How well do first-principles methods describe YbCuW2O8 (P2/c)?

Volume: experiment: 12.07 Å³/atom (diffraction) | calculated: HSE 12.26 Å³/atom; r²SCAN 12.13 Å³/atom; r²SCAN+U 12.18 Å³/atom